- HgAg$_{2}$SI$_{2}$ (space group #36): HSE06 lattice constant a 13.97 Å, lattice constant b 7.688 Å, lattice constant c 7.275 Å, density 5.971 g/cm³, mean distance to the nearest neighbour 2.607 Å, shortest distance between two atoms 2.367 Å; vs lab value: a = 13.844, b = 7.47, c = 7.103 Å (diffraction, on the paper's own axes); HgAg2SI2 (orthorhombic): density = 6.35 g/cm³ (X-ray density)
- Zr$_{4}$C$_{2}$SbS (space group #187), Hf$_{Zr}$ (site 1 of 2), 1 out of 16: r²SCAN+rVV10+SOC density of states within about 0.4 eV of the Fermi level 0.362 states/eV per atom
- CsO$_{4}$I (space group #141): PBEsol hole mass (harmonic mean over directions) 4.084 m_e
- GeSiC (space group P1), Pb substituting for Ge (site 3 of 4), 1 in 8: MS1 density of states within about 0.4 eV of the Fermi level 0.124 states/eV per atom
- Pt2Cu3 (space group P42/m), (001) surface, 7.6 Å film: HISS (remark: doubtful: it includes the strain energy of another functional's geometry) surface energy 1.75 J/m2
- LiSr2RuO6 (space group I4/m), (100) surface, 10.9 Å film: PBEsol density of states within about 0.2 eV of the Fermi level 0.437 states/eV per atom, spin polarisation near the Fermi level 84.89 %, largest spin moment on one atom 0.853 μB
- Sn$_{2}$Ta (0001) (space group #180), 12.3 Å thin film: r²SCAN+SOC density of states within about 0.2 eV of the Fermi level 0.699 states/eV per atom
- TaLi$_{3}$SSe$_{3}$ (space group #160), Cl$_{Se}$, 1 out of 12: HSE06 lattice constant a 8.645 Å, lattice constant c 11.27 Å, mean distance from the doped site to its 4 nearest neighbours 2.765 Å, change in volume per atom 0.542 %
- Ga$_{6}$Mn$_{5}$ (001) (space group #71), 5.9 Å thin film: r2SCAN mean distance to the nearest neighbour 2.611 Å, distance between the film's outermost nuclei 4.850 Å, shortest distance between two atoms 2.589 Å
- chalcopyrite zinc silicon arsenide, Br-on-As substitution, 1 in 16: HSE06 computed widest gap near the Fermi level 0.930 eV, computed gap between filled and empty levels 0.930 eV; vs lab value: undoped ZnSiAs2 (I-42d): band gap = 1.7 eV
- WGeSi (space group #42), As$_{Si}$ (site 2 of 3), 1 out of 12: PBEsol (remark: doubtful: it relaxed to a cell whose proportions differ from the given one's by over 8%) density of states within about 0.4 eV of the Fermi level 0.220 states/eV per atom
- K2NaInP2 (space group C2/c), S substituting for P, 1 in 8: MACE-MPA-0 (machine-learned potential) substitution energy -1.14 eV